RPBE run on cubic PbTiO3 (Pm-3m) finished: computed energy gap = 1.68 eV
PET-OMat-S (machine-learned potential) run on Ni4ZnO5 (Immm), -2.25% biaxial strain in the (001) plane, other dimensions held finished: energy relative to the unstrained structure = 13.06 meV/atom, ⟨σ∥⟩ (tension positive) = -10.16 GPa
vdW-DF-cx run on PtMoSe3Te (P3m1) finished: cell volume per atom = 21.5 Å3/atom
GW (G0W0 from PBE) run on InZnSiN3 (Cc), +2.4% biaxial strain in the (001) plane finished: computed energy gap = 2.42 eV
RPBE run on rhombohedral Ge1 Mg2 O6 Ti1 (R3, #146) finished: electron band mass = 1.26 m_0
DFT (PBEsol) run on trigonal Al1 Ga1 N3 Sc1 (P3m1, #156) (remark: without LO-TO splitting) finished: highest Γ-point phonon frequency = 701 cm-1
DFT (PBEsol) run on cubic Ca1 F2 (Fm-3m, #225), +1% uniaxial strain along [001] finished: energy relative to the unstrained structure = 0.420 meV/atom, uniaxial tensile stress (negative in compression) = 1.429 GPa
DFT (PBEsol) run on hexagonal Al1 In2 O6 Sc1 (P-6m2, #187) finished: electron band mass = 0.27 m_0
PBE+D3(BJ) run on hexagonal As2 Br2 Sb1 V1 (P-6m2, #187) finished: net spin moment = 0.14 μB per atom
DFT (PBEsol) run on orthorhombic Mg1 Mn1 Sc2 (Pmm2, #25), at 8 GPa finished: DOS near EF (about ±0.2 eV) = 1.058 states/eV per atom, spin polarization near EF = -30.16 %, largest atomic spin magnetic moment = 2.464 μB
DFT (r2SCAN) run on monoclinic C1 O4 Si1 (P2_1, #4), +1.6% biaxial strain in the (010) plane finished: distance from C to its farthest first-shell neighbor = 1.392 angstrom, perpendicular strain ε⊥ along the (010) normal = -0.289 %
GLLB-SC run on trigonal Bi3 Ge1 S7 Sb1 (P3m1, #156) finished: hole eff. mass (directional harmonic avg.) = 0.462 m_0
DFT (PBEsol) run on ThCu2H2 (P6/mmm) finished: cell volume per atom = 11.9 Å3/atom
DFT (r2SCAN) run on marcasite-type CoTe2 finished: DOS near EF (about ±0.2 eV) = 0.922 states/eV per atom
PET-MAD-S 1.6 (machine-learned potential) run on trigonal C1 Ge1 Si1 Sn1 (P3m1, #156) finished: cell volume per atom = 18.5 Å3/atom
RPBE run on K2CuSbCl6 (Fm-3m) finished: cell volume per atom = 29.9 Å3/atom
MACE-MPA-0+D3(BJ) (machine-learned potential) run on Y4AsO4Cl (P2/m) finished: cell volume per atom = 17.1 Å3/atom
DFT (r2SCAN) run on monoclinic Ga3 N6 Sc2 Y1 (Cm, #8), on the lattice of YSc2In3N6 finished: electron band mass = 0.23 m_0
DFT (PBEsol) run on orthorhombic Cr1 Mn1 O4 (Cmmm, #65) finished: DOS near EF (about ±0.2 eV) = 0.351 states/eV per atom, spin polarization near EF = -68.04 %, largest atomic spin magnetic moment = 2.403 μB
DFT (PBEsol) run on Cd2Mn3O8 (C2/m), on the lattice of Zn2Mn3O8 finished: net spin moment = 0.69 μB per atom
LAK run on Mg3Zn5Se8 (Pm) finished: hole eff. mass (directional harmonic avg.) = 0.463 m_0
DFT (PBEsol) run on monoclinic Ba2 La1 Nb1 O6 (C2/m, #12), +2% biaxial strain in the (100) plane finished: computed min. direct gap = 2.974 eV
PBE0@PBE run on trigonal ordered In0.75Ga0.25Se (P3m1, #156), +2% uniaxial strain along [1-100], other dimensions held finished: computed min. direct gap = 1.421 eV
HSEsol run on ordered Mo0.75W0.25Se2, sheet (remark: doubtful: the gap is so narrow that the bands may be crossed or inverted) finished: computed energy gap = 0.06 eV
SevenNet-l3i5 (machine-learned potential) run on CoPtAgAl (P4mm) finished: ΔEf = -0.15 eV atom⁻¹
rev-vdW-DF2 run on ordered Sn0.5Ge0.5Se0.5Te0.5, sheet, +1.6% uniaxial strain along a shortest lattice vector (remark: doubtful) finished: electron affinity χ = 3.45 eV
DFT (PBEsol) run on Fe2Ni (Fm-3m) finished: net spin moment = 2.11 μB per atom
DFT (PBEsol) run on monoclinic Ge1 O12 Si4 Sn1 (C2, #5), -0.8% biaxial strain in the (001) plane finished: computed energy gap = 3.67 eV
DFT (r2SCAN) run on Pb2SSe, sheet, +2% biaxial strain in its plane finished: electron affinity χ = 2.89 eV
PW91 run on vacancy-ordered double perovskite Cs2HfCl6 finished: computed min. direct gap = 4.202 eV; vs measured: optical gap = 5.6 eV (powder, photoluminescence excitation maximum of the intrinsic 375 nm emission)
DFT (LDA) run on HfMo2ReS8 (P3m1) (remark: doubtful: it includes the strain energy of another functional's geometry) finished: ΔEf = -0.99 eV atom⁻¹
DFT (PBE) run on Cu1 O2 Sn1, sheet, -0.8% uniaxial strain along a shortest lattice vector (remark: doubtful) finished: DOS near EF (about ±0.2 eV) = 0.234 states/eV per atom